Calculated properties

crystal; symmetry; case; functional; remark; result; experimental value
MgSrTe₂; R3̄m; -; HSE06; -; volume per atom 31 Å^3/atom; -
RbCaSbCl6; P312; -; LDA; "doubtful: it relaxed to a cell whose proportions differ from the given one's by over 8%; without LO-TO splitting"; highest Γ-point phonon frequency 270 cm-1; -
1T-tin disulfide; -; shear strain of +0.75% between the [11̄00] and [0001] directions; r²SCAN+D3(BJ); -; "lowest zone-center optical phonon frequency (negative if imaginary) 208.3 cm-1; mean phonon thermal conductivity κph at a temperature of 300 K 11.57 W/m-K; in-plane (⊥ c) lattice thermal conductivity at 300 K 16.27 W/m-K; lattice thermal conductivity (κxx + κyy + κzz)/3 at 300 K with one isotope per element 11.82 W/m-K"; SnS2 (P-3m1): thermal conductivity = 3.45 W/(m K) (nanostructure, 16 nm, in the basal plane, 295 K, microfabricated thermoelectric measurement platform)
BaBe₂N₂; I4/mcm; -; LDA; -; volume per atom 13 Å^3/atom; -